Computed values

With PET-OMat-S+D3(BJ) (machine-learned potential), we obtain for Al2InScN4 in R-3m a second-order elastic constant C44 of 131.8 GPa, a ν_VRH of 0.219, a longitudinal sound velocity v_l (polycrystalline) of 8.539 km/s, a transverse elastic wave velocity in the polycrystal of 5.121 km/s and an elastic-constant Debye temperature T_D of 781.0 K.
With r2SCAN, we obtain for cubic cadmium sulfide in F-43m a static dielectric constant of 9.1. As measured, CdS (P63mc) has a static permittivity of 9.02 (300 K, for shear acoustic mode).
Calculations on InAlBP3 in Cm with LDA yield a hole effective mass m_h* harmonically averaged over directions of 0.264 m_e.
With PET-OMAD-S (machine-learned potential), we obtain for Sc6Mg2O in Fm-3m an atomic volume of 20.2 Å3/atom.
Calculations on Pd8NbZr3 in C2/m with PET-MAD-S 1.6 (machine-learned potential) yield a minimum optical phonon frequency ω_min at the Γ point (imaginary modes negative) of -42.54 1/cm.
Calculations on K2H6PbO6 in R-3 with PBEsol (remark: doubtful: it relaxed to a cell whose proportions differ from the given one's by over 8%; without LO-TO splitting) yield a highest Γ-point phonon frequency of 3064 1/cm.
Calculations on Sn4Ge7Si in P3m1 (-2% isotropic strain within the (0001) plane) with MS2 yield a calculated energy band gap of 0.00 eV.
Calculations on Ra2Rb2SO2 in C2/m with r2SCAN yield an atomic volume of 32.4 Å3/atom.
Calculations on lead antimonate in Imma with HSE06 yield a minimum optical phonon frequency ω_min at the Γ point (imaginary modes negative) of -45.53 1/cm.
With PBEsol, we obtain for NiRu3Mo2 in P-6m2 (under +6.75% shear between [11-20] and [1-100]) an electronic density of states near the Fermi level (within about 0.2 eV) of 1.195 states/eV per atom, a largest local spin magnetic moment μ_spin of 0.000 Bohr magnetons, an E_strain of 22.00 meV per atom and a stress in shear of 7.436 GPa.
Calculations on SrB2Te4 in Cccm with PBEsol yield a formation energy of -0.26 eV/atom.
Calculations on CdZn2Pd3Mg3Ba3 in Cm with BEEF-vdW yield a formation energy of -0.45 eV/atom.
Calculations on IrNbHfTi in F-43m with PBEsol (remark: without LO-TO splitting) yield a highest Γ-point phonon frequency of 235 1/cm.
Calculations on In in I4/mmm with PBEsol yield an e-ph resistivity at 300 K (I ∥ ab) of 7.278 μΩ-cm, an e-ph resistivity at 300 K (I ∥ c) of 7.513 μΩ-cm, a λ_e-ph of 0.854 and an electron mean free path λ (300 K) of 10.18 nm. Measurements on it find a resistivity of 8.33 μΩ cm (in the basal plane, 298 K), a resistivity of 8 μΩ cm (tetragonal, single crystal, along c, 298 K) and an electron–phonon coupling constant of 0.805 (tunnelling).
Calculations on ThMgRb2Se4 in P2/m with DD-PBE0 yield a calculated minimum direct energy gap of 3.146 eV.
With r2SCAN, we obtain for In5GaAsPSb4 in Cm (+1% uniaxial strain along [100]) a unit-cell parameter a of 19.56 Å, a lattice parameter b of 4.441 Å, a lattice parameter c of 8.911 Å, a density ρ of 5.453 g/cm3, a mean nearest-neighbour distance of 2.649 Å and a smallest first-neighbour distance of antimony of 2.657 Å.
Calculations on ditungsten nitride in P63/mmc (+0.8% isotropic strain within the (0001) plane) with r2SCAN yield an electronic density of states near the Fermi level (within about 0.2 eV) of 0.605 states/eV per atom, an E_strain of 3.630 meV per atom and a mean in-plane stress σ_∥ (positive = tensile) of 5.897 GPa.
With LDA, we obtain for V6GaSb in Pm-3 (on the lattice of V6SnSb) an electronic density of states near the Fermi level (within about 0.2 eV) of 1.718 states/eV per atom.
Calculations on SnCa2GeSe4 in P2/m (-0.75% isotropic strain within the (001) plane) with PBEsol yield an atomic volume of 24.9 Å3/atom.
Calculations on Ag3As11 in Cm (+1% isotropic strain within the (001) plane) with PBEsol yield a minimum optical phonon frequency ω_min at the Γ point (imaginary modes negative) of 38.35 1/cm.
Calculations on fergusonite lanthanum niobate in C2/c (+2% isotropic strain within the (010) plane) with r2SCAN yield a unit-cell parameter a of 7.548 Å, a lattice parameter b of 11.38 Å, a lattice parameter c of 5.345 Å, a density ρ of 5.714 g/cm3, a mean nearest-neighbour distance of 1.982 Å and a smallest first-neighbour distance of oxygen of 1.856 Å. Measurements on LaNbO4 (C2/c) find a = 7.358, b = 11.538, c = 5.213 Å (single crystal, single-crystal X-ray diffraction, on the paper's own axes). Measurements on unstrained LaNbO4 (monoclinic, C2/c) find a density of 5.906 g/cm³ (powder, X-ray density, XRD unit cell).
With r2SCAN+D3(BJ)-ATM, we obtain for InCaO2I in C2/m an atomic volume of 20.4 Å3/atom.
With PBEsol, we obtain for Cs2PdSe2 in Immm a formation energy of -0.92 eV/atom.
Calculations on GaFeIrSc in F-43m with LDA (VWN) yield an electronic density of states near the Fermi level (within about 0.2 eV) of 1.171 states/eV per atom, a Fermi velocity averaged over the Fermi surface of 1.717 10⁵ m/s, a spin polarization near the Fermi level of -83.35 % and a largest local spin magnetic moment μ_spin of 0.960 Bohr magnetons.
With optB88-vdW, we obtain for La2B2O4SeS in Cm an atomic volume of 22.3 Å3/atom.
With r2SCAN, we obtain for CsBa2NaCl6 in R3 a m_e* of 0.47 m_e.
Calculations on V2Pd8NiRu in C2/m (+0.8% uniaxial strain along [010]) with PET-OMat-S (machine-learned potential) yield an atomic volume of 14.4 Å3/atom.
Calculations on In7P3As3Sb in R3m with PBEsol yield a formation energy of -0.16 eV/atom.
Calculations on Al3CuNiCo in P3m1 (+0.8% isotropic strain within the (11-20) plane) with SevenNet-0 (machine-learned potential) yield an E_strain of 0.907 meV per atom and a mean in-plane stress σ_∥ (positive = tensile) of 1.470 GPa.
Calculations on LuMg2As2 in P-3m1 with PET-OMAD-S (machine-learned potential) yield a G_H of 24.24 GPa, an isotropic Young's modulus in the Voigt–Reuss–Hill (VRH) scheme of 64.15 GPa, a second-order elastic constant C11 of 85.08 GPa, a second-order elastic constant C12 of 53.10 GPa, a second-order elastic constant C13 of 43.82 GPa and a second-order elastic constant C33 of 93.24 GPa.
With MACE-MPA-0 (machine-learned potential), we obtain for TiZrBa2N4 in P4mm a minimum optical phonon frequency ω_min at the Γ point (imaginary modes negative) of 74.95 1/cm.
With EAM (force field), we obtain for AuPt in P-3m1 an atomic volume of 16.2 Å3/atom.